Calculations on C7H6N4S [P-1] with r2SCAN+D3(BJ) (remark: doubtful: two programs disagree under rVV10) yield a unit cell dimension a of 3.817 Å.
Calculations on Cd2HgZn2Te5 [No. 160] with r²SCAN yield a unit cell dimension a of 4.509 Å, a lattice constant c of 55.51 Å, a ρ of 6.086 g cm⁻³ and a mean nearest-neighbour (NN) spacing of 2.735 Å.
Calculations on V8Au [No. 139] with r²SCAN yield a unit cell dimension a of 8.929 Å, a lattice constant c of 3.091 Å, a ρ of 8.146 g cm⁻³ and a mean nearest-neighbour (NN) spacing of 2.543 Å.
With GGA-PBEsol, we obtain for Sn2BiSbSe2S3 [No. 8] a unit cell dimension a of 12.81 Å, a length of lattice vector b of 5.741 Å, a lattice constant c of 9.048 Å, a ρ of 5.787 g cm⁻³, a mean nearest-neighbour (NN) spacing of 2.701 Å and a lattice parameter β (conventional cell) of 134.8 degrees.
Experimentally, C4H4FN3O (P21/c) has a = 4.063 Å (single crystal, 150 K, single-crystal X-ray diffraction, on the paper's own axes). With HSE06+D3, we obtain for C4H4FN3O [No. 14] a unit cell dimension a of 4.090 Å, a length of lattice vector b of 9.465 Å, a lattice constant c of 13.14 Å, a ρ of 1.751 g cm⁻³, a mean nearest-neighbour (NN) spacing of 1.164 Å and a lattice parameter β (conventional cell) of 105.7 degrees.
In experiments on unstrained MnB4 (monoclinic), the density is 4.45 g/cm³ (theoretical density from lattice). With GGA-PBEsol, we obtain for MnB4 [No. 71] (+2.4% (100) biaxial strain) a unit cell dimension a of 2.903 Å, a length of lattice vector b of 4.699 Å, a lattice constant c of 5.475 Å, a ρ of 4.366 g cm⁻³, a mean nearest-neighbour (NN) spacing of 1.811 Å and a smallest first-neighbour distance of boron of 1.740 Å.
Calculations on Y4Co2InGa3 [No. 8] (under uniaxial strain of +1.5% in the [010] direction) with r²SCAN yield a unit cell dimension a of 10.78 Å, a length of lattice vector b of 4.050 Å, a lattice constant c of 10.63 Å, a ρ of 6.290 g cm⁻³, a mean nearest-neighbour (NN) spacing of 2.660 Å and a smallest first-neighbour distance of cobalt of 2.406 Å.
Calculations on Be2Si2PAs3 [No. 5] with HSE yield a unit cell dimension a of 11.74 Å, a length of lattice vector b of 5.268 Å, a lattice constant c of 5.262 Å, a ρ of 3.762 g cm⁻³, a mean nearest-neighbour (NN) spacing of 2.225 Å and a lattice parameter β (conventional cell) of 116.5 degrees.
With r²SCAN, we obtain for CsCr5Se8 [No. 12] a unit cell dimension a of 19.04 Å, a length of lattice vector b of 3.694 Å, a lattice constant c of 9.233 Å, a ρ of 5.422 g cm⁻³, a mean nearest-neighbour (NN) spacing of 2.588 Å and a lattice parameter β (conventional cell) of 104.8 degrees.
With GGA-PBEsol, we obtain for Gd2C [No. 166] (under uniaxial strain of -3% in the [0001] direction) a unit cell dimension a of 3.603 Å, a lattice constant c of 17.74 Å, a ρ of 8.159 g cm⁻³, a mean nearest-neighbour (NN) spacing of 2.467 Å, a smallest first-neighbour distance of carbon of 2.467 Å and a longest C–X distance (X = first-shell neighbor) of 2.467 Å.
With GGA-PBEsol, we obtain for CsRbNaYCl6 [No. 216] a unit cell dimension a of 10.61 Å, a ρ of 3.020 g cm⁻³, a mean nearest-neighbour (NN) spacing of 2.840 Å, a smallest first-neighbour distance of rubidium of 3.751 Å and a longest Rb–X distance (X = first-shell neighbor) of 3.751 Å.
With GGA-PBEsol, we obtain for CeZnIn [No. 194] (+1.5% (11-20) biaxial strain) a unit cell dimension a of 4.808 Å, a lattice constant c of 6.953 Å, a ρ of 7.735 g cm⁻³, a mean nearest-neighbour (NN) spacing of 2.910 Å, a smallest first-neighbour distance of cerium of 3.244 Å and a longest Ce–X distance (X = first-shell neighbor) of 3.476 Å.
With HSE, we obtain for BaSr2MgTe4 [No. 10] (P2/m configuration, 46% heteroatomic pairs) a unit cell dimension a of 8.126 Å, a length of lattice vector b of 4.674 Å, a lattice constant c of 8.131 Å, a ρ of 4.834 g cm⁻³ and a mean nearest-neighbour (NN) spacing of 3.244 Å.
When unstrained Cu2SnTe3 (phase not stated) is measured, the density is 6.31 g/cm³ (X-ray). With r²SCAN, we obtain for Cu2SnTe3 [No. 9] (under uniaxial strain of -2% in the [001] direction) a unit cell dimension a of 7.486 Å, a length of lattice vector b of 13.07 Å, a lattice constant c of 7.365 Å, a ρ of 6.107 g cm⁻³, a mean nearest-neighbour (NN) spacing of 2.599 Å and a smallest first-neighbour distance of tellurium of 2.554 Å.
With r²SCAN, we obtain for WCrNi [No. 74] (-1% (010) biaxial strain) a unit cell dimension a of 4.522 Å, a length of lattice vector b of 4.816 Å, a lattice constant c of 6.758 Å, a ρ of 13.29 g cm⁻³, a mean nearest-neighbour (NN) spacing of 2.443 Å and a smallest first-neighbour distance of chromium of 2.261 Å.
With r²SCAN, we obtain for Y2AuPd3 [No. 99] a unit cell dimension a of 3.616 Å, a lattice constant c of 8.965 Å, a ρ of 9.831 g cm⁻³, a mean nearest-neighbour (NN) spacing of 2.939 Å, a smallest first-neighbour distance of gold of 2.957 Å and a longest Au–X distance (X = first-shell neighbor) of 3.015 Å.